Simulation summary

MACE-MPA-0+D3(BJ) (machine-learned potential) run on monoclinic HfSSe (#10), biaxially strained by -1.5% in the (100) plane (remark: without LO-TO splitting) finished: maximum zone-center phonon frequency (no LO-TO splitting) = 313 cm^-1
AM05 run on cubic Mg₂Ge, lattice parameters set to Mg₂Si values (remark: without LO-TO splitting) finished: maximum zone-center phonon frequency (no LO-TO splitting) = 282 cm^-1
DFT (PBE) run on trigonal Al₃PAsSb (#156), -1% uniaxial strain parallel to [112̄0] (remark: without LO-TO splitting) finished: maximum zone-center phonon frequency (no LO-TO splitting) = 417 cm^-1
r2SCAN meta-GGA run on SnGeSi6 (P-42m) (remark: without LO-TO splitting) finished: maximum zone-center phonon frequency (no LO-TO splitting) = 474 cm^-1
PET-MAD-S 1.6 (machine-learned potential) run on tetragonal SrAlS₂F (#123) (remark: without LO-TO splitting) finished: maximum zone-center phonon frequency (no LO-TO splitting) = 382 cm^-1
PET-OMat-S (machine-learned potential) run on trigonal LiAlS₂ (#156), biaxially strained by -1.5% in the (0001) plane (remark: without LO-TO splitting) finished: maximum zone-center phonon frequency (no LO-TO splitting) = 567 cm^-1
PET-MAD-S 1.6 (machine-learned potential) run on LiSrAlF6 (P312), on the lattice of LiCaAlF6 (remark: without LO-TO splitting) finished: maximum zone-center phonon frequency (no LO-TO splitting) = 626 cm^-1
DFT (PBEsol) run on tetragonal NaLaTi₂O₆ (#121), +2.4% (001) biaxial strain, out-of-plane dimension fixed (remark: without LO-TO splitting) finished: maximum zone-center phonon frequency (no LO-TO splitting) = 775 cm^-1
PET-MAD-S 1.6 (machine-learned potential) run on hexagonal Y₃CF₅ (#189) (remark: without LO-TO splitting) finished: maximum zone-center phonon frequency (no LO-TO splitting) = 451 cm^-1
DFT (PBEsol) run on orthorhombic Pb₂HfTiO₆ (#25), biaxially strained by -0.5% in the (001) plane (remark: without LO-TO splitting) finished: maximum zone-center phonon frequency (no LO-TO splitting) = 730 cm^-1
PET-OMAD-S+D3(BJ) (machine-learned potential) run on beta-Si₃N₄, uniaxially strained by +2.25% along [0001], zero transverse strain (remark: without LO-TO splitting) finished: maximum zone-center phonon frequency (no LO-TO splitting) = 1010 cm^-1; vs measured: unstrained Si3N4 (P63/m): highest zone-centre phonon = 1047 cm⁻¹ (Raman)
MACE-MPA-0 (machine-learned potential) run on tetragonal HfCr₂N₃ (#139) (remark: without LO-TO splitting) finished: maximum zone-center phonon frequency (no LO-TO splitting) = 434 cm^-1